cubic sodium bismuthide by PBEsol → lowest optical-branch frequency at the BZ center (negative for an imaginary mode) 77.41 cm^-1
delta-TiCu in #123 by r²SCAN → V/N 14.0 Å³/atom; vs experiment: volume = 14.08 Å³/atom (diffraction)
trigonal Rb2PtC2 in #164 by PET-OMAD-S (machine-learned potential) → V/N 25.6 Å³/atom; vs experiment: volume = 26.08 Å³/atom (diffraction)
trigonal PtNiSi3 in #156 by PET-OMat-S (machine-learned potential) → lowest optical-branch frequency at the BZ center (negative for an imaginary mode) -29.89 cm^-1
Sc2Cd3SnO8 in Cm, +2% uniaxial strain along [001] by r²SCAN → effective mass of electrons 0.33 mₑ
NiCuAl in F-43m by PW91 → DOS near E_F (about ±0.2 eV) 0.503 states/eV per atom, Fermi-surface average of v_F 6.904 10⁵ m/s
trigonal Sn4Pb4C5Ge3 in #156 by r²SCAN (remark: doubtful: it includes the strain energy of another functional's geometry) → formation energy per atom 0.94 eV/atom
chromium germanium telluride, free-standing 2D crystal, biaxial strain ε_∥ = -1.2% by r²SCAN → ionization potential 4.90 eV
tetragonal CaFe2P2 in #139 by PET-OMat-S (machine-learned potential) → V/N 14.4 Å³/atom; vs experiment: volume = 14.84 Å³/atom (diffraction)
trigonal PbSi7C4Ge4 in #156, at 7.5 GPa by GFN1-xTB (tight binding) → DOS near E_F (about ±0.4 eV) 0.278 states/eV per atom
rhombohedral AgNCO in #160, cell parameters taken from NaNCO by LDA → harmonic average of the effective mass of holes over crystal directions 1.129 mₑ
Sn2GeSi in Pmm2 by TPSS (remark: doubtful) → DOS near E_F (about ±0.2 eV) 0.057 states/eV per atom